Calculations on HfNbTi2O8 [Cmm2] (pressurized to 5 GPa) with optB88-vdW yield a net magnetic moment μ of 0.06 μB/atom.

With PBE+D3(BJ), we obtain for W3ReS5Se3 [P3m1] a net magnetic moment μ of 0.05 μB/atom.

With DFT-LDA, we obtain for Nd2CuO4 [I4/mmm] (-1.5% uniaxial strain along [001]) a net magnetic moment μ of 0.79 μB/atom.

Calculations on MgNiO2 [R-3m] with mBJ yield a net magnetic moment μ of 0.00 μB/atom.

With vdW-DF2, we obtain for Co6PbSb [P4/mmm] a net magnetic moment μ of 0.69 μB/atom.

Calculations on B2 MnZn [Pm-3m] (biaxially strained by -3.6% in the (001) plane) with GGA-PBE yield a net magnetic moment μ of 0.00 μB/atom.

With GGA-PBEsol, we obtain for MnFe2 [P-3m1] (biaxially strained by -3% in the (0001) plane) a net magnetic moment μ of 1.62 μB/atom.

With r²SCAN, we obtain for Co3Ni [Pm-3m] a net magnetic moment μ of 1.54 μB/atom.

Calculations on BaPbV2Se6 [P-6m2] with GGA-PBE yield a net magnetic moment μ of 0.17 μB/atom.

Calculations on Ba2LaFe3O9 [P-3m1] with SCAN yield a net magnetic moment μ of 0.79 μB/atom.

With AM05, we obtain for TiCr3N4 [Pm-3m] a net magnetic moment μ of 0.86 μB/atom.

In experiments on unstrained VBO3 (R-3c), the saturation moment per atom is 0.362 μB (single crystal, static magnetisation). Calculations on calcite-type vanadium borate [R-3c] (biaxially strained by +0.5% in the (0001) plane) with GGA-PBEsol yield a net magnetic moment μ of 0.40 μB/atom.

Measurements on unstrained MnFeCoNi (fcc, Fm-3m) find a saturation moment per atom of 0.19 μB (as-cast, not at 0 K). Calculations on MnFeCoNi [P4mm] (on the lattice of MnFePdNi) with GGA-PBE yield a net magnetic moment μ of 2.12 μB/atom.

With WC, we obtain for TiBiMn2O6 [R3] a net magnetic moment μ of 0.10 μB/atom.

With GGA-PBE, we obtain for Zr2Mn3Fe9As7 [P-6] a net magnetic moment μ of 0.82 μB/atom.

Measurements on unstrained Ni3Al (Pm-3m) find a net moment of 0.0563 μB/atom (at a low temperature). Calculations on L12 trinickel aluminide (uniaxially strained by +2.4% along [001]) with r²SCAN yield a net magnetic moment μ of 0.22 μB/atom.

Experimentally, unstrained Li2CoCl4 (Cmmm) has a saturation moment per atom of 0.34 μB (powder, in a saturating field, 2.5 K, SQUID magnetisation at 70 kOe). With GGA-PBE, we obtain for Li2CoCl4 [Cmmm] (uniaxially strained by +1.5% along [010]) a net magnetic moment μ of 0.43 μB/atom.

Calculations on zinc-blende iron(II) oxide [F-43m] with GGA-PBEsol (remark: not the ground state) yield a net magnetic moment μ of 1.97 μB/atom.

With GGA-PBE, we obtain for Co11GeSi4 [Pm-3m] a net magnetic moment μ of 0.76 μB/atom.

With GGA-PBEsol, we obtain for TaVCo4 [F-43m] (remark: doubtful) a net magnetic moment μ of 0.12 μB/atom.

With GGA-PBE, we obtain for TaNbCo4 [P-3m1] (+2% biaxial strain in the (0001) plane) a net magnetic moment μ of 0.40 μB/atom.

Calculations on EuRu2CGe [Cmcm] with PBE+U yield a net magnetic moment μ of 1.38 μB/atom.

Calculations on α-sodium iridate ((001) biaxial strain, ε∥ = -4.5%, ε⊥ = 0) with GGA-PBE yield a net magnetic moment μ of 0.17 μB/atom.

In the lab, VPt3 (Pm-3m) shows a saturation moment per atom of 0.0253 μB (Cu3Au type, atomically ordered). Calculations on VPt3 [Pm-3m] with r²SCAN yield a net magnetic moment μ of 0.35 μB/atom.